Computed values

Calculations on Ga7AlN2As6 (R3, no. 146) with PBE (remark: doubtful: it includes the strain energy of another functional's geometry) yield a formation energy of -0.15 eV/atom.
With PBEsol, we obtain for a sheet of SnCuO2 (remark: doubtful) a density of states within about 0.2 eV of the Fermi level of 0.255 states/eV per atom.
Calculations on Sr2NbRuO6 (I4/m, no. 87) with HSE06 yield a magnetic moment of 0.10 μB/atom.
With LDA, we obtain for GaAlAsBi (R3m, no. 160) ((11-20) biaxial strain, ε = +0.5%) a density of states within about 0.2 eV of the Fermi level of 0.066 states/eV per atom, an energy relative to the unstrained cell of 0.512 meV/atom and a mean in-plane stress, positive in tension of 0.565 GPa.
With SCAN, we obtain for MgZnO2 (R-3m) (+2.4% biaxial strain in the (0001) plane) a calculated band gap of 3.10 eV. As measured, Mg0.5Zn0.5O (alloy) has a band gap of 4.5 eV (film).
Calculations on GaAlN2 (P3m1, no. 156) ((0001) biaxial strain, ε = +1%) with GLLB-SC yield an electron effective mass of 0.25 m_e.
With GW (G₀W₀@LDA), we obtain for cubic SrTiO3 (Pm-3m) (+4.5% biaxial strain in the (001) plane, other dimensions held) a calculated band gap of 3.01 eV. In experiments on unstrained SrTiO3 (Pm-3m), the band gap is 3.2 eV (298 K).
Calculations on Cs2NaBr3 (P-3m1) (on the lattice of Cs2NaCl3) with PBEsol yield a mean distance to the nearest neighbour of 3.176 Å and a mean distance from the Br site to its first shell of neighbours of 3.176 Å.
With GW (G₀W₀@PBE), we obtain for GaSe (gallium monoselenide) (C2/m, no. 12) a calculated band gap of 1.59 eV. In experiments on GaSe (layered), the band gap is 2.05 eV.
With PBE, we obtain for In3GaP2As2 (Cm, no. 8) ((001) biaxial strain, ε = +1%) a volume of 26.8 Å³/atom.
Calculations on RuFe2Pd (P4/mmm, no. 123) (external pressure of 6 GPa) with r²SCAN (remark: doubtful) yield a magnetic moment of 0.00 μB/atom.
With WC, we obtain for K3LiO2 (Pn-3m, no. 224) (external pressure of 16 GPa) a calculated band gap of 2.26 eV.
With PBEsol, we obtain for PtPd2Ni5Si8 (Pm, no. 6) ((100) biaxial strain, ε = -3%) a longest distance from Pt to its first shell of neighbours of 2.825 Å and a strain normal to the (100) plane of 3.054 %.
With optB88-vdW, we obtain for Al3Ga5N8 (Pmm2, no. 25) an electron effective mass of 0.22 m_e.
Calculations on HfWV2Si4 (Pm, no. 6) with PBEsol yield a density of 8.408 g/cm³, a mean distance to the nearest neighbour of 2.495 Å, a lattice constant a of 4.843 Å, a lattice constant b of 3.890 Å, a lattice constant c of 6.047 Å and a β of the conventional cell of 91.43 °.
Calculations on Cd4ZnTe5 (Imm2, no. 44) (-3% biaxial strain in (001), no Poisson relaxation) with vdW-DF-C09 yield an energy relative to the unstrained cell of 19.05 meV/atom and a mean in-plane stress, positive in tension of -3.179 GPa.
Calculations on VO2 (I4/m) with LDA (remark: doubtful: the average over energy may be far from the value at the Fermi level itself, and can even change the other way) yield a density of states within about 0.4 eV of the Fermi level of 0.505 states/eV per atom and a spin polarisation near the Fermi level of 85.20 %.
Calculations on Mn3NiSiO7 (P63, no. 173) with PBE+U yield a largest spin moment on one atom of 4.300 μB.
Calculations on La2LuAl3O9 (Cmmm) with PBE yield a formation energy of -3.21 eV/atom.
Calculations on an ultrathin sheet of SnPt2S2Te3Se with PBE0@PBE yield a calculated smallest direct gap of 2.476 eV.
With PBE, we obtain for TiIr2Al (P4/mmm) (on the lattice of TiCo2Al) a density of states within about 0.2 eV of the Fermi level of 0.808 states/eV per atom, a mean Fermi velocity of 3.149 10⁵ m/s, an elastic constant C11 of 599.1 GPa, an elastic constant C12 of 244.0 GPa, an elastic constant C13 of 445.9 GPa and an elastic constant C33 of 369.6 GPa.
Calculations on MoSSe (P63mc, no. 186) (+1.6% axial strain in the [1-100] direction) with PBE+D3(BJ) yield a volume of 18.6 Å³/atom.
Calculations on AlAs (aluminium arsenide) with GFN1-xTB (tight binding) yield a volume of 21.7 Å³/atom. In the lab, AlAs (F-43m) shows a volume of 22.67 Å³/atom (diffraction).
With PBE+U, we obtain for GdRu4In2Sn4 (I-42m) a magnetic moment of 0.00 μB/atom.